SnPtSSe3 (space group P3m1), neutral Pt vacancy, 24-atom cell
functional: optB88-vdW
remark: doubtful
DOS near E_F (about ±0.4 eV): 0.305 states/eV per atom

InP, (110) film, about 10 Å thick, with N for the outermost P
functional: PBE+D4
ionisation energy: 4.77 eV

ScBi2GaO6 (space group R3, no. 146), Ge-on-Bi substitution (site 1 of 2), substituted fraction x = 1/8
functional: DFT (PBEsol)
substitutional energy: 1.17 eV

GaAlO3 (space group R-3, no. 148), (10-11) surface, t_film = 12.2 Å
functional: MACE-MPA-0 (machine-learned potential)
specific surface energy: 1.62 J/m2

GeSb2Se4 (space group R3m, no. 160), neutral vacancy on the Se sublattice (next to 3 Ge), periodic cell with 28 atoms
functional: optB88-vdW
calculated electronic gap between occupied and empty levels: 0.000 eV

LaScO3 (space group R-3c, no. 167)
functional: HSE06 hybrid DFT
calculated electronic band gap: 5.84 eV
lab value: LaScO3 (Pnma): band gap = 6.0 eV (onset of optical conductivity)

GaAl3P2As2 (space group P1, no. 1), neutral Al-on-Ga antisite, vs. pure elements, 32 atoms/cell
functional: DFT (PBEsol)
E_f: -0.31 eV

In2SeS (space group Cm, no. 8), two-dimensional (2D) nanosheet, thickness 1 layer
functional: PBE+D3(BJ)
remark: doubtful
conduction band minimum below the vacuum level: 4.36 eV

WMoIn2As2 (space group C2/m, no. 12), (010) surface, t_film = 8.3 Å
functional: optB86b-vdW
DOS near E_F (about ±0.2 eV): 0.640 states/eV per atom

LuThAl6 (space group P-6m2), neutral N interstitial, 24-atom cell
functional: r2SCAN+SOC
DOS near E_F (about ±0.4 eV): 0.363 states/eV per atom

Mg2CdZn2Te5 (space group Imm2, no. 44), (010) surface, t_film = 6.7 Å
functional: CHGNet 0.3.0 (machine-learned potential)
specific surface energy: 0.14 J/m2

NaNbO3 (space group R3c, no. 161)
functional: PBE0
calculated electronic band gap: 4.84 eV
lab value: NaNbO3 (Pbcm): band gap = 3.48 eV

CoNiAl2 (space group P4/mmm, no. 123)
functional: r2SCAN meta-GGA
remark: doubtful
G_VRH: 108.5 GPa
E_Hill: 269.5 GPa
Poisson's ratio (Hill): 0.242
longitudinal sound speed in the polycrystalline material: 7.225 km/s
transverse acoustic velocity v_T in polycrystalline form: 4.213 km/s
θ_D from elastic constants: 613.6 K

Ge2Si3C3Sn2 (space group P3m1, no. 156), Al-on-Ge substitution (4-fold site), 16.7% Al substitution
functional: DFT (PBEsol)
lattice parameter a: 3.567 Å
c-axis lattice parameter: 15.08 Å
average of the 4 shortest interatomic distances from the doping site: 2.352 Å
ΔV/V (per-atom volumes): 0.072 %

Co5AgPd (space group P21/m, no. 11)
functional: r2SCAN+rVV10
DOS near E_F (about ±0.4 eV): 0.861 states/eV per atom
spin polarization near E_F: -67.32 %
highest spin magnetic moment among all atomic sites: 2.040 μB

Ta2AsP (space group P-6m2), (11-20) surface, 6.6 Å film
functional: DFT (PBEsol)
remark: doubtful
DOS near E_F (about ±0.2 eV): 0.253 states/eV per atom

BiSbTe3 (space group P2/m, no. 10), two-dimensional (2D) nanosheet, thickness 1 layer
functional: PBE+D3(BJ)
conduction band minimum below the vacuum level: 4.24 eV

B2 RhAl, (110) surface, t_film = 4.2 Å
functional: DFT (PBEsol)
workfunction: 4.73 eV

ZB GaAs, (110) surface, t_film = 4.0 Å
functional: DFT-LDA
remark: doubtful: it includes the strain energy of another functional's geometry
specific surface energy: 0.66 J/m2
lab value: surface energy = 0.86 J/m² (zinc-blende, (110) face)

Cu5NiO8 (space group R-3m, no. 166)
functional: DFT (PBEsol)
DOS near E_F (about ±0.4 eV): 0.772 states/eV per atom
spin polarization near E_F: 9.00 %
highest spin magnetic moment among all atomic sites: 0.430 μB
Ni3O4–Cu3O4 mixing energy (Fd-3m endmembers as reference): -37.88 meV per atom

SnGe (space group P3m1, no. 156), (11-20) surface, 4.3 Å film with H-terminated surfaces
functional: DFT (PBEsol)
centre-to-centre vertical distance between the film's highest and lowest atoms other than hydrogen: 2.380 Å
minimum pair distance r_min (H atoms omitted): 2.434 Å

rock-salt LiBr (space group Fm-3m, no. 225)
functional: HSEsol
calculated electronic band gap: 5.98 eV
lab value: band gap = 7.6 eV

AgNiAl (space group I4mm, no. 107), (110) surface, t_film = 4.2 Å
functional: DFT (PBE)
calculated electronic band gap: 0.00 eV

AgTe2Se (space group I4/mmm, no. 139)
functional: MACE-MPA-0 (machine-learned potential)
remark: doubtful: the cell and its end members may not have kept one structure
AgTe3–AgSe3 mixing energy (Im-3m endmembers as reference): -13.34 meV per atom

Y2TiAlN4 (space group P-42m, no. 111)
functional: PET-MAD-S 1.6 (machine-learned potential)
B_0: 147 GPa

In2Si2O7 (space group C2/m), (110) surface, 10.4 Å film
functional: HSE06@PBE
calculated electronic band gap: 4.16 eV

hexagonal VSi2, (0001) surface, t_film = 10.6 Å
functional: DFT (PBE)
net magnetization: 0.20 μB/atom

Al3Ga3As4Sb2 (space group Cm, no. 8)
functional: PET-OMat-S (machine-learned potential)
atomic volume: 25.7 Å³ per atom

InAl5As6 (space group P-3m1, no. 164), neutral F interstitial defect, vs. pure elements, 36 atoms/cell
functional: DFT (PBE)
E_f: -2.75 eV

Al2O3 (space group R-3, no. 148), neutral H interstitial defect, O-rich environment, 40 atoms per supercell
functional: r2SCAN meta-GGA
remark: doubtful: it includes the strain energy of another functional's geometry
E_f: 5.35 eV

CaRuO3 (space group Pnma, no. 62), (100) surface, t_film = 5.5 Å
functional: DFT (PBE)
remark: doubtful: it includes the strain energy of another functional's geometry
specific surface energy: 1.19 J/m2

TaNb3N4 (space group C2, no. 5)
functional: DFT (PBEsol)
B_0: 345 GPa